DFT-r2SCAN run on Zr7Ni2As8 (space group Pm, No. 6) finished: mass density = 6.63 g/cm^3, decomposition energy ΔEd (compound minus competing phases) = 67 meV per atom, cohesive energy = 5.34 eV/atom, Fermi-level density of states = 0.42 per eV per atom
DFT-r2SCAN run on pyrochlore Lu2Ti2O7, (111) face finished: γ_surf = 1.20 J/m^2
DFT-r2SCAN run on Hf8Ge4Si6SbTe (space group Amm2, No. 38) finished: G = 80 GPa, E = 199 GPa
DFT-r2SCAN run on wulfenite (PbMoO4) (space group I41/a) finished: bulk modulus K = 76 GPa [measured: bulk modulus 67 GPa (scheelite, high-pressure powder x-ray diffraction)]
DFT-r2SCAN run on chalcopyrite ZnSnP2 (space group I-42d) finished: net magnetization = 0.00 Bohr magnetons per atom
DFT-r2SCAN run on Ba2B2O5 (space group P2_1/c, No. 14) finished: theoretical energy gap = 4.62 eV
DFT-r2SCAN run on Cu2MgSiSe3S (space group Cm, No. 8) finished: heat of formation = -0.69 eV/atom
r²SCAN+rVV10 run on Pt3In2P2 (space group R-3m, No. 166), (01-15) face finished: γ_surf = 1.05 J/m^2
DFT-r2SCAN run on HfTi2N (space group Cmmm, No. 65) finished: heat of formation = -1.13 eV/atom
DFT-r2SCAN run on Ag9Au2Sb (space group C2/m, No. 12), (001) face, slab: large finished: r²SCAN ΔE_ads(S) = 0.18 eV
r²SCAN+rVV10 run on K2AgVSe4 (space group Fddd) finished: heat of formation = -0.95 eV/atom
DFT-r2SCAN run on Ni4Ge3P9 (space group R-3, No. 148) finished: G = 83 GPa, E = 205 GPa